C6H12Ga4O18P6 (P-1): calculated and measured properties

### Volume
| source | value | notes |
|---|---|---|
| r2SCAN+rVV10 | 10.66 Å³/atom | calculated |
| experiment | 10.91 Å³/atom | diffraction |